Within r2SCAN meta-GGA, AgAuO [P4/mmm, no. 123] (at 2.5 GPa) (remark: without LO-TO splitting) is found to have a highest-frequency Γ mode without LO–TO splitting of 474 cm⁻¹.
Cd3S2Se [P3m1] was studied in PET-OMAD-S (machine-learned potential) (remark: without LO-TO splitting), where its highest-frequency Γ mode without LO–TO splitting equals 288 cm⁻¹.
zincblende ZnO (+1.8% shear strain between [001] and [110]) was studied in DFT-LDA (remark: without LO-TO splitting), where its highest-frequency Γ mode without LO–TO splitting equals 404 cm⁻¹. Measurements on unstrained ZnO (P63mc) find a highest zone-centre phonon of 551.7 cm⁻¹ (single crystal, 10 K, inelastic neutron scattering).
Within MACE-MPA-0 (machine-learned potential), SnSiO4 [I41md] (remark: without LO-TO splitting) is found to have a highest-frequency Γ mode without LO–TO splitting of 841 cm⁻¹.
Within optB88-vdW, ZrTe2 [P-3m1, no. 164] (+0.75% biaxial strain in the (0001) plane) (remark: without LO-TO splitting) is found to have a highest-frequency Γ mode without LO–TO splitting of 206 cm⁻¹.
R8 Si (+1% biaxial strain in the (0001) plane) was studied in SCC-DFTB (tight binding) (remark: without LO-TO splitting), where its highest-frequency Γ mode without LO–TO splitting equals 476 cm⁻¹. In the lab, unstrained Si (diamond cubic, Fd-3m) shows a highest zone-centre phonon of 520 cm⁻¹ (single crystal, micro-Raman).
Ca4PBiO [I4mm, no. 107] (+1% biaxial strain in the (100) plane, other dimensions held) was studied in DFT (PBE) (remark: without LO-TO splitting), where its highest-frequency Γ mode without LO–TO splitting equals 349 cm⁻¹.
HfW [Pm-3m, no. 221] (+2.4% biaxial strain in the (110) plane) was studied in PET-OMAD-S (machine-learned potential) (remark: without LO-TO splitting), where its highest-frequency Γ mode without LO–TO splitting equals 170 cm⁻¹.
ZrGeO4 [Cmmm, no. 65] was studied in DFT (PBE) (remark: without LO-TO splitting), where its highest-frequency Γ mode without LO–TO splitting equals 756 cm⁻¹. Experimentally, ZrGeO4 (I41/a) has a highest zone-centre phonon of 802 cm⁻¹ (powder, Raman spectroscopy).
hexagonal Gd2O3 [P-3m1] (-4.5% uniaxial strain along [1-100]) was studied in SevenNet-0 (machine-learned potential) (remark: without LO-TO splitting), where its highest-frequency Γ mode without LO–TO splitting equals 465 cm⁻¹. Experimentally, unstrained Gd2O3 (Ia-3) has a highest zone-centre phonon of 569 cm⁻¹ (powder, Raman).
Within DFT (PBEsol), PbGe [F-43m] (remark: without LO-TO splitting) is found to have a highest-frequency Γ mode without LO–TO splitting of 179 cm⁻¹.
Within GFN1-xTB (tight binding), CuPt-ordered Ga2PAs [R3m] (+1.5% biaxial strain in the (11-20) plane) (remark: without LO-TO splitting) is found to have a highest-frequency Γ mode without LO–TO splitting of 288 cm⁻¹.